First-principles data

| crystal | symmetry | system | measured | theory | remark | result |
|---|---|---|---|---|---|---|
| FeNi3Si2 | P-3m1 | - | - | PBE | - | density ρ 7.277 g/cm^3; average nearest-neighbour interatomic distance 2.341 Å; unit cell dimension a 3.895 Å; unit-cell parameter c 5.004 Å; average Fe-site bond length (14 nearest neighbors) 2.561 Å |
| ordered Ge0.5Si0.5O2 | Cmmm | +2% (001) biaxial strain | - | PBEsol | - | calculated lowest direct bandgap 2.800 eV |
| In4O3 | P21/m | - | - | LDA | - | mean atomic volume 16.3 Å^3/atom |
| TiAlO3 | R3c | - | - | r2SCAN | - | mean atomic volume 9.5 Å^3/atom |
| ordered W0.5Mo0.5O3 | - | ultrathin sheet, isotropic in-plane strain of +4.5% | - | rVV10 | doubtful | electron affinity (EA) 7.04 eV |
| AgGaSeTe | I212121 | - | - | PBEsol | - | calculated lowest direct bandgap 0.231 eV |
| CuIr | P-3m1 | - | - | MACE-MPA-0 (machine-learned potential) | without LO-TO splitting | ω_max(Γ) 227 cm-1 |
| HfSnO4 | P-4m2 | - | - | PBE0@PBE | - | calculated lowest direct bandgap 4.371 eV |
| ordered Sn0.5Ge0.5O2 | P-3m1 | - | - | r2SCAN | doubtful: it includes the strain energy of another functional's geometry | E_f -1.59 eV/atom |
| AlGa2N3 | P3m1 | - | - | r2SCAN | - | density ρ 5.202 g/cm^3; average nearest-neighbour interatomic distance 1.917 Å; unit cell dimension a 3.153 Å; unit-cell parameter c 7.727 Å; average N-site bond length (4 nearest neighbors) 1.932 Å |
| Cs2CuScBr6 | P4/mmm | - | - | WC | - | electronic density of states near the Fermi level (within about 0.2 eV) 0.120 states/eV per atom |
| Cu2Ag5In3 | Pm | - | - | PBE | - | electronic density of states near the Fermi level (within about 0.2 eV) 0.335 states/eV per atom |
| Hf4Nb | P-3m1 | - | - | LDA | - | unit cell dimension a 3.137 Å; unit-cell parameter c 23.80 Å; density ρ 13.21 g/cm^3; average nearest-neighbour interatomic distance 2.950 Å; shortest Nb–neighbor distance in the first coordination shell 2.677 Å; longest center-to-vertex distance in the Nb coordination polyhedron 3.137 Å |
| ordered PbHf0.5Ti0.5O3 | R3m | +0.5% (11-20) biaxial strain | - | PBEsol | - | unit cell dimension a 5.696 Å; unit-cell parameter c 14.14 Å; density ρ 9.279 g/cm^3; average nearest-neighbour interatomic distance 2.059 Å; shortest Hf–neighbor distance in the first coordination shell 2.004 Å; longest center-to-vertex distance in the Hf coordination polyhedron 2.162 Å |
| ordered AlTe0.25Se0.5S0.25 | P3m1 | [1-100]–[11-20] shear strain: +2.25% | - | HSE06 | - | calculated band gap Eg 1.00 eV |
| ordered RuGe0.25Si0.75 | Pm | lattice fixed to that of Pt4GeSi3 | - | PBEsol | - | average nearest-neighbour interatomic distance 2.475 Å; average Ru-site bond length (10 nearest neighbors) 2.690 Å |
| NiSi2 | Fm-3m | - | volume 13.17 Å³/atom (diffraction) | LDA | - | mean atomic volume 12.8 Å^3/atom |
| Cu4NCl | P-43m | - | - | PBE | - | effective mass of electrons 0.54 m₀ |
| WGeSi | Cmcm | +1% (010) biaxial strain | - | r2SCAN | - | longest center-to-vertex distance in the W coordination polyhedron 2.707 Å; (010) out-of-plane strain -0.369 % |
| ordered GaAl0.5In0.5O3 | R3 | - | - | HSE06@PBE | - | calculated band gap Eg 4.01 eV |
| titanium orthosilicate (TiSiO4) | Cmmm | lattice fixed to that of GeSiO4 | - | PBEsol+U | - | calculated lowest direct bandgap 1.400 eV |
| LiGeTaO5 | C2/c | ε = +2.4% along [010], all other strain components zero | - | PBE | doubtful | mh* (harmonic average over directions) 3.443 m₀ |
| Co2AgCu | P2/m | +2.25% biaxial strain in the (001) plane | - | PET-OMat-S (machine-learned potential) | - | strain-induced change in total energy 12.20 meV/atom; average of the two in-plane principal stresses (tension taken as positive) 6.303 GPa |
| KTaS3 | R3m | at 6 GPa | - | PBE0 | - | calculated band gap Eg 1.39 eV |